DFT results

Crystal  Symmetry  Case  expt.  Method  Remark  Result
Hf3Cu4Si2  P-62m  -  -  r2SCAN-L  -  E_form -0.47 eV per atom
Co2ZrSi2  I4/mmm  Zn substituting for Co, 1 in 10  -  DFT-HSE06  -  DOS within ~0.4 eV of E_F 0.328 states/eV per atom
La4Zn3Ga  R-3m, #166  (11-20) facet, 10.4 Å film  -  DFT-HSE06  doubtful: it includes the strain energy of another functional's geometry  E_surf 0.79 J/m2
WC-type molybdenum monocarbide  -  Si_C center, 1 in 18  -  BLYP  doubtful: it includes the strain energy of another functional's geometry  substitution energy E_sub 2.67 eV
platinum(II) sulfide  P42/m, #84  C_S center, 1 in 16  undoped PtS (P42/mmc): optical gap 1.4 eV (at an unstated temperature, by diffuse reflectance)  DFT-HSE06  -  calculated largest spacing between adjacent energy levels near the Fermi level 1.184 eV; calculated ε(lowest unoccupied) − ε(highest occupied) 1.184 eV
Zr3TaSe8  C2/m, #12  -  -  rVV10  -  atomic volume 25.1 Å3/atom
Au3Sn4  C2/m, #12  -  -  DFT-PBEsol  without LO-TO splitting  highest optical phonon frequency at Γ 146 cm⁻¹
Na2AgAuTe2  P-6m2, #187  -  -  DFT-r2SCAN  -  atomic volume 26.5 Å3/atom
In2GaAl3As6  P3m1, #156  Ge_In center (site 2 of 2), 1 in 8  -  DFT-r2SCAN  -  substitution energy E_sub 1.35 eV
SrMg8Zn4  C2/m, #12  V_Zn⁰ center, 26-atom cell  -  mBEEF  -  DOS within ~0.4 eV of E_F 0.397 states/eV per atom
Zr4Al  I4/m  -  -  EAM (force field)  -  bulk modulus 86 GPa
Gd3YO6  R-3, #148  -  -  DFT-r2SCAN  -  largest local spin magnetic moment μ_spin 6.912 μB
In3Au3PdSn2  P3m1, #156  V_In⁰ center (4-fold site), 36-atom cell  -  DFT-r2SCAN  -  DOS within ~0.4 eV of E_F 0.358 states/eV per atom
TiNbWAl  F-43m, #216  (110) facet, 11.2 Å film  -  r2SCAN+SOC  -  E_surf 2.33 J/m2
Pt2BiTe3  P-3m1  In substituting for Bi, 1 in 6  -  mBEEF  -  DOS within ~0.4 eV of E_F 0.404 states/eV per atom
NdY3S6  P21/m, #11  -  -  DFT-HSE06  -  largest local spin magnetic moment μ_spin 2.847 μB
MAX-phase Ti2GaC  -  (10-10) facet, 7.9 Å film  -  DFT-r2SCAN  -  mean nearest-neighbor separation 2.231 Å; z_max − z_min of the slab's atomic positions 6.790 Å; shortest interatomic distance 2.036 Å
HfGe2  P3212  Zr substituting for Hf, 1 in 9  -  BEEF-vdW  -  DOS within ~0.4 eV of E_F 0.378 states/eV per atom
CaLa2CrO6  R-3  N substituting for O, 1 in 18  -  DFT-PBEsol  -  DOS within ~0.4 eV of E_F 0.288 states/eV per atom; spin polarization near E_F 99.99 %; net spin magnetisation per cell 5 μB; largest local spin magnetic moment μ_spin 1.768 μB
Ta5Nb3C8  P4/mmm  neutral C vacancy (site 4 of 4), 32-atom cell, from the pure elements  -  PET-OMat-S (machine-learned potential)  -  formation energy E_f 0.40 eV
Al4NAs3  C2, #5  V_Al⁰ center (next to 4 As), 48-atom cell  -  BEEF-vdW  -  DOS within ~0.4 eV of E_F 0.146 states/eV per atom
RuWO5  Pmma  (100) surface, 3.8 Å film  -  rev-vdW-DF2  -  workfunction 4.97 eV
B2 NiAl  Pm-3m  -  -  OFR2  -  DOS within ~0.4 eV of E_F 0.434 states/eV per atom
Y6GaSn2  P-62m, #189  Ga_Sn⁰ center, 27-atom cell  -  DFT-r2SCAN  -  DOS within ~0.4 eV of E_F 1.207 states/eV per atom